DFT results

According to r2SCAN, Fe₁₀SiGe (space group No. 12) has a net magnetic moment of 2.12 μB per atom. According to r2SCAN, MgY3N (space group Pmmm) has a lattice constant a of 3.526 Å, a lattice constant b of 4.811 Å, a lattice constant c of 6.994 Å, a density of 4.270 g/cm³ and a mean distance to the nearest neighbour of 2.631 Å. According to vdW-DF2, InAg₃Sr₂ (space group No. 8) has a density of states within about 0.2 eV of the Fermi level of 0.635 states/eV per atom. At the GW (G0W0 from PBEsol) level, IrTaSi (space group No. 216) shows a calculated smallest direct gap of 1.981 eV. According to PBEsol, cubic TaC ([001]–[110] shear strain: +2.25%) has a density of states within about 0.2 eV of the Fermi level of 0.311 states/eV per atom, a mean Fermi velocity of 9.490 10⁵ m/s, a Drude plasma energy (mean over directions) of 8.314 eV, a resistivity times mean free path, ρλ (mean over directions) of 6.914 10⁻¹⁶ Ω m², an energy relative to the unstrained cell of 3.433 meV/atom and a shear stress of 4.449 GPa. When unstrained TaC (Fm-3m) is measured, the plasma energy is 7.9 eV (fit to optical phase data). According to B3LYP, ZnMgO₂ (space group No. 115) (+2% [001] uniaxial strain, lateral dimensions fixed) has a calculated smallest direct gap of 4.007 eV. When ZnMgO2 (alloy, P63mc) is measured, the band gap is 4.5 eV (film). At the r2SCANh level, ScAcTeO₆ (space group No. 149) (uniaxial strain ∥ [0001]: +1%) shows a calculated band gap of 4.65 eV. According to PBEsol, ZnHg₃SeTe₃ (space group No. 6) has a lowest optical phonon at the zone centre (negative if imaginary) of 14.99 cm⁻¹. According to PBEsol, Al₂GaPN₂ (space group No. 156) has a lowest optical phonon at the zone centre (negative if imaginary) of 107.4 cm⁻¹. According to SevenNet-0 (machine-learned potential), AgBaNaGeSe₄ (space group No. 82) has a bulk modulus of 29 GPa. At the MACE-MPA-0 (machine-learned potential) level, tetragonal IrV (under biaxial strain of +1% in the (100) plane, other dimensions fixed) shows a lowest optical phonon at the zone centre (negative if imaginary) of 86.53 cm⁻¹. According to r2SCAN+rVV10, CrSe₂ (space group No. 63) has a volume of 20.3 Å³ per atom.